First-principles data

r²SCAN-D4//ωB97X-D3(BJ) gives the gas-phase dissociative electron attachment e⁻ + PbMe2 → PbMe⁻ + CH3 (remark: not checked against measurements) a thermochemical threshold at 0 K of 0.91 eV. transition-state theory on rev-vdW-DF2 on r²SCAN+rVV10 geometries predicts that one H2 molecule in hydrogenated a-Si containing 10 atomic percent hydrogen (represented by H₁₂Si₁₀₈) (remark: not checked against measurements; a learned potential made the glass; for the intact gas, which may also react with the glass; uncertain by an order of magnitude or more; a real film may be far more permeable; in some cells the gas only turns or shifts at the saddle, or the barrier is only a lower bound for its path) has a base-10 logarithm of the dilute-gas permeability P in mol/(m s Pa) at 25 °C, median across 5 cells of -35.6, a base-10 logarithm of the dilute-gas permeability P in mol/(m s Pa) at 200 °C, median across 5 cells of -27.1 and a base-10 logarithm of the dilute-gas permeability P in mol/(m s Pa) at 400 °C, median across 5 cells of -22.8. PBEsol on HSE06 geometries gives a defect pair of a phosphorus substitutional on silicon and a magnesium substitutional on silicon in quartz (SiO₂) (P3₂21) (0 charge state, S = 1/2, symmetry close to C1) (remark: HSE06, which gave the structure, may spread the hole too far) a total spin population on the Mg atoms of -0.01 electrons, a total spin population on the O atoms of 1.01 electrons, a total spin population on the P atoms of 0.00 electrons and a total spin population on the Si atoms of 0.00 electrons. HISS gives a regular Si-O bond near the interface of SiO2 on the polar faces of GaN (1.3 Å into the amorphous SiO2 from interface 1, the Ga face, (0001), of GaN against SiO2, total charge 0, reaction: Si-O + H2O → Si-OH + H-O) (remark: one path at one site in one model; an end point may not be fully relaxed; more than one step, with one saddle converged; not checked against measurements) a forward activation energy of 2.21 eV. DFT-r2SCAN predicts that Fe substituting for Ga at an extrinsic stacking fault (ESF) on (0001) in GaN (P6₃mc) (q = 0) (remark: not checked against measurements) has an E_seg at the site nearest the fault plane, negative for binding of -0.003 eV, a ΔE_seg (most favorable site near the fault, negative = segregation favored) of -0.007 eV and a change in fault energy per 1% of sites, estimated for a dilute random solid solution of -0.1 mJ/m². DFT-HSE06 gives a silver substitutional on zinc in wurtzite ZnO (charge +1, spin 1, about Cs symmetry, nucleus: Zn with 4 O at 1.95 to 1.99 Å, 3.17 Å from the atom with the most spin, mean of 2 alike) (remark: the isotropic part lacks core polarization) an a_iso(⁶⁷Zn) of -4.28 MHz and a ⁶⁷Zn dipolar hyperfine coupling T (A∥ = a_iso + 2T) of -0.57 MHz. ωB97M-V//ωB97X-D3(BJ) gives the gas-phase dissociative ionization e⁻ + InH3(NCMe) → InH2(NCMe)⁺ + H + 2 e⁻ (NCMe: acetonitrile) (remark: not checked against measurements) a thermochemical threshold at 0 K of 8.47 eV. ωB97X-D3(BJ) predicts that gaseous CHF=CH⁺ (singlet, rearranged, cation of: 2-fluorovinyl radical) has a zero-point vibrational energy of 0.819 eV, a min. harmonic vib. freq. of 334 cm^-1 and a harmonic wavenumber of the highest-frequency mode of 3174 cm^-1. DFT-r2SCAN gives P-substituted 3C-SiC (F-43m) at a doping level of 1.5×10²¹ atoms/cm³ (3.12% of C lattice positions) (periodic dopants in charge state q = 0, undoped lattice parameters from r2SCAN, w/o SOC) (remark: not checked against measurements) a computed undoped host band gap of 1.720 eV. transition-state theory on optB88-vdW//r²SCAN+rVV10 gives the reaction Hf(OtBu)4 → Hf(OtBu)3* + OtBu* (Hf(OtBu)4 = tetrakis(tert-butoxo)hafnium) at a full inhibitor layer of butanethiol (bound by BuSH → C4H9S* + ½ H2; 6.1 per nm²), less one molecule per cell, on bare Cu(111) (1.48 nm² cell, gas at 10 Pa) (remark: not checked against measurements; a surface atom is drawn up, over an unknown barrier; from a constrained structure, not a true saddle; the final products' energy is unknown; with estimated vibrations) a log10(r_net / s⁻¹) per site at 150 °C, competing reactions neglected of -41.5, a log10(r_net / s⁻¹) per site at 250 °C, competing reactions neglected of -34.4 and a log10(r_net / s⁻¹) per site at 350 °C, competing reactions neglected of -29.6. r²SCAN-D4/SMD//B3LYP-D4 predicts that hydrolytic scission by liquid water of the phosphorus–oxygen bond in PO(OH)₂-OPO(OH)₂ (a cluster representing phosphorus-doped silica glass) (direct pathway with no adduct intermediate, in pure water, 3 extra water molecules treated explicitly) (remark: this method missed its lab check) has an effective activation Gibbs energy at 25 °C (maximum rise above the lowest preceding minimum, reactants included) of 102.8 kJ/mol and a per-bond log10 TST rate (rate in s⁻¹) in water alone at T = 25 °C of -5.2. B2GP-PLYP-D3(BJ)//ωB97X-D3(BJ) predicts that the gas-phase dissociative electron attachment e⁻ + GaBr3(py) → GaBr3⁻ + pyridine (py: pyridine) (remark: not checked against measurements) has a thermochemical threshold at 0 K of -0.47 eV. DFT-r2SCAN gives an O atom (bonded to 2 In and 2 Zn; 3.80 Å from the defect) at interstitial H (charge -1; as a hydroxyl; nearest metals Ga at 2.4 Å, Ga at 2.5 Å, Zn at 2.5 Å, Ga at 2.8 Å and In at 2.8 Å) in a-InGaZnO₄ cooled at a rate of 3 × 10¹² K/s (remark: such values missed their lab check; a learned potential made the glass; the structure isn't a minimum in HSE06; metals trap two of the electrons, and in HSE06 such forms are almost never as stable as charge +1; includes a lasting rearrangement of the glass) a ¹⁷O quadrupolar coupling constant C_Q of 2.54 MHz and an EFG tensor asymmetry of 0.83. scalar-relativistic CCSD(T) predicts that the Sc + Ni system (two neutral atoms in free space) (lowest electronic state found, head-on collision, vs. center-of-mass energy) (remark: not checked against measurements) has a distance of closest approach at 1000 eV of 0.511 Å and a distance of closest approach at 3000 eV of 0.3444 Å. DFT-PBEsol gives Al on In's site in wurtzite InN (P63mc) (neutral) a d(Al–N) to the closest N atom of 1.94 Å and a d(Al–N) for the 2nd–4th nearest N atoms of 1.95 Å. HSE06 on r²SCAN geometries gives an In atom (neighbours O at 2.10, 2.10, 2.11, 2.13 and 2.20 Å; nearest metal Ga at 2.98 Å; 5.59 Å from the defect) at an O vacancy holding one H (charge 0; as H on metal; the missing O was bonded to 1 In, 1 Ga and 1 Zn; nearest metals Ga at 1.8 Å, In at 2.1 Å, Zn at 2.5 Å, Ga at 2.9 Å and Zn at 3.1 Å) in amorphous In-Ga-Zn oxide (In:Ga:Zn = 1:2:1) (remark: not checked against measurements; a learned potential made the glass; it may ionize in a larger cell; this method's Ga and In couplings were 30 to 70% too small in two measured radicals; the isotropic part lacks core polarization; this form is never the stable one in HSE06) an isotropic hyperfine parameter a for In-115 of 184 MHz, a ¹¹⁵In hyperfine interaction along the principal axis of weakest coupling of 178 MHz, an intermediate-magnitude principal value of the ¹¹⁵In hyperfine tensor of 179 MHz and a ¹¹⁵In A-tensor principal value (largest by absolute value) of 196 MHz. harmonic transition-state theory on optB88-vdW//rev-vdW-DF2 gives the reaction SiH2OC(CH3)(CHC(CH3)(O))* → acac* + SiH2* on Si-terminated CoSi2(111) (acac: acetylacetonate) (remark: the same calculation in rev-vdW-DF2 missed its lab check on barriers) a log10 of the rate constant of the forward reaction in s⁻¹ at 200 °C of 5.6, a log10 of the rate constant of the forward reaction in s⁻¹ at 300 °C of 7.0, a log10 of the rate constant of the forward reaction in s⁻¹ at 400 °C of 8.0 and a log₁₀(k_−1/s⁻¹), reverse step, per site with θ = 1 for each reacting adsorbate, T = 300 °C of 6.1. harmonic transition-state theory on r²SCAN+rVV10//rev-vdW-DF2 predicts that the reaction Zr(N(CH3)2)4* + H* → Zr(N(CH3)2)3* + HN(CH3)2* on Si-terminated ZrSi2(021) (axes c < a < b) (remark: the same calculation in rev-vdW-DF2 missed its lab check on barriers; the saddle is only one stage's, and another may be higher; a much lower path may exist; DFT didn't follow the whole path) has a log₁₀(k1/s⁻¹), forward step, per site with θ = 1 for each adsorbed reactant, T = 200 °C of -1.9, a log₁₀(k1/s⁻¹), forward step, per site with θ = 1 for each adsorbed reactant, T = 300 °C of 0.9, a log₁₀(k1/s⁻¹), forward step, per site with θ = 1 for each adsorbed reactant, T = 400 °C of 2.9 and a log₁₀(k_−1/s⁻¹), reverse step, per site with θ = 1 for each reacting adsorbate, T = 300 °C of 0.5. binary-encounter-Bethe (BEB) theory on Hartree-Fock orbitals with an ωB97M-V threshold predicts that gaseous GeMe(OH)3 (name: trihydroxy(methyl)germane) (remark: not checked against measurements) has an electron-impact total ionization cross section (TICS) at 12 eV of 0.0850 Å², an electron-impact total ionization cross section (TICS) at 15 eV of 0.533 Å², an electron-impact total ionization cross section (TICS) at 20 eV of 2.53 Å², an electron-impact total ionization cross section (TICS) at 30 eV of 6.03 Å², an electron-impact total ionization cross section (TICS) at 50 eV of 9.33 Å² and an electron-impact total ionization cross section (TICS) at 70 eV of 10.4 Å². a collision-limit estimate on ωB97M(2)//PBE0-D3(BJ) gives the gas-phase reaction CrCl2 → CrCl + Cl (remark: not checked against measurements) an upper limit of log10 k∞ (k∞ in s⁻¹) at 200 °C of -26.3, an upper limit of log10 k∞ (k∞ in s⁻¹) at 300 °C of -18.9 and an upper limit of log10 k∞ (k∞ in s⁻¹) at 400 °C of -13.8. DFT-r2SCAN predicts that an O atom (bonded to 2 In, 1 Ga and 1 Zn; 2.37 Å from the defect) at interstitial H (charge +1; as a hydroxyl; nearest metals In at 2.5 Å, In at 2.8 Å, In at 2.9 Å, In at 3.1 Å and In at 3.1 Å) in amorphous In-Ga-Zn-O (In:Ga:Zn = 3:1:1) (remark: not checked against measurements; a learned potential made the glass; without the cell's charged background, about 0.2 eV higher per unit of positive charge; with the core hole its sign may differ) has an initial-state O 1s core-level binding energy shift relative to the O average in the defect-free film of 0.55 eV and a ΔEB(O 1s, initial state) with respect to the same site in the defect-free cell of 0.52 eV. DFT-r2SCAN gives wurtzite-structure GaN containing 12.5 at.% beryllium and 12.5 at.% tin relative to total cations (fully relaxed Ga₃₆Be₆Sn₆N₄₈ supercell, one special quasi-random structure) (remark: not checked against measurements) a c-axis longitudinal acoustic velocity with piezoelectric stiffening of 7.80 km/s. harmonic transition-state theory on r²SCAN+rVV10//rev-vdW-DF2 gives SiH₂I₂* -> SiH₂I* + I* on δ-Ni₂Si(100) with Ni termination, in the b < a < c setting (remark: the same calculation in rev-vdW-DF2 missed its lab check on barriers; a pose with a barely broken bond is lower; it probably has a faster way to split) a log₁₀(k_−1/s⁻¹), reverse step, per site with θ = 1 for each reacting adsorbate, T = 300 °C of -1.4. DD-PBE0 on HSE06 geometries predicts that a defect pair of a hydrogen interstitial defect and a germanium substitutional on silicon in 4H-SiC (4H polytype, charge 0, spin 1/2, on the quasi-cubic site of Si, about Cs symmetry, nucleus: C with 3 Si at 1.87 to 1.90 Å, 1 Ge at 1.96 Å and 1 H at 2.11 Å, 2.11 Å from the atom with the most spin, mean of 2 alike) (remark: this charge is never the stable one) has an A_iso(¹³C) of 20.3 MHz, a ¹³C anisotropic hyperfine parameter b (A∥ = a + 2b) of 3.83 MHz and a Voronoi spin population of the atom of 0.035 electrons. ωB97X-D3(BJ) predicts that the product complex of the gas-phase silylation CoCp2 + SiH4 → Co(SiH3)Cp + CpH (spin-1/2 state) has a distance between the H and C atoms that become bonded in the reaction of 1.10 Å and a MBO(H–C) for the bond formed during the reaction of 0.92. r²SCAN+rVV10 predicts that a 6-atom copper nucleus on the clean α-Al₂O₃(0001) surface (not reacted with the substrate) (remark: this method missed its lab check; the flat form isn't level) has an energy of the heaped or upright form less the flat-lying form of 0.50 eV. r²SCAN+rVV10 gives Ga-doped tetragonal (P42/nmc) ZrO₂ with Ga on 6.25% of cation sites and compensating vacancies on 1.56% of O sites (in-plane cell vectors of the polar phase's (111) plane scaled by 0% biaxial strain, own orientation of lowest energy, one special quasi-random Zr₃₀Ga₂O₆₃ cell) a crystal volume per cation-sublattice site of 33.51 Å3 and a mean in-plane stress (tensile positive) of 1.1 GPa. transition-state theory on PBE0-D3(BJ) gives the gas-phase reaction PH2(tBu) + H2O → PH(tBu)(OH) + H2 (remark: not checked against measurements; the barrier from the reactants' complex may be much higher) a log10 of the pseudo-first-order rate constant in s⁻¹ at 100 Pa of co-reactant and 200 °C of -24.9, a log10 of the pseudo-first-order rate constant in s⁻¹ at 100 Pa of co-reactant and 300 °C of -20.1 and a log10 of the pseudo-first-order rate constant in s⁻¹ at 100 Pa of co-reactant and 400 °C of -16.8. r²SCAN+rVV10//rev-vdW-DF2 predicts that ScBr₃* + AlH₂* -> AlH₂Br* + ScBr₂* on Al/Sc-terminated Al₃Sc (111) (remark: the same calculation in rev-vdW-DF2 missed its lab check) has an Ea relative to separately adsorbed reactants of 1.52 eV. DFT-r2SCAN gives an O atom (bonded to 1 In and 3 Zn; 3.05 Å from the defect) at an O vacancy holding one H (charge +1; as H on metal; the missing O was bonded to 2 In, 1 Ga and 1 Zn; nearest metals Ga at 2.0 Å, In at 2.3 Å, In at 2.5 Å, Zn at 2.5 Å and In at 3.4 Å) in amorphous In-Ga-Zn-O (In:Ga:Zn = 5:1:3) (remark: such values missed their lab check; a learned potential made the glass) a ¹⁷O quadrupolar coupling constant C_Q of 1.45 MHz and an EFG tensor asymmetry of 0.80. r²SCAN+rVV10 predicts that polar orthorhombic (Pca21) HfO2 with Si on 6.25% of the cation sites, with the dopants filling adjacent cation planes in turn, normal to the polar phase's b axis (stress-free, Hf30Si2O64 cell, single domain, axis 1 the long one and 3 along the polarization as counted from fluorite) (remark: not checked against measurements; linear only in small strains) has a piezoelectric tensor component e33 of -1.98 C/m², a piezoelectric tensor component e31 of -2.34 C/m², a piezoelectric tensor component e32 of -2.41 C/m², a piezoelectric tensor component e15 of -0.71 C/m² and a piezoelectric tensor component e24 of 0.38 C/m². Experimentally, YAu2In (Fm-3m) has a = 6.893 Å (diffraction). DFT-r2SCAN gives L21 YAu₂In a lattice constant a of 6.952 Å.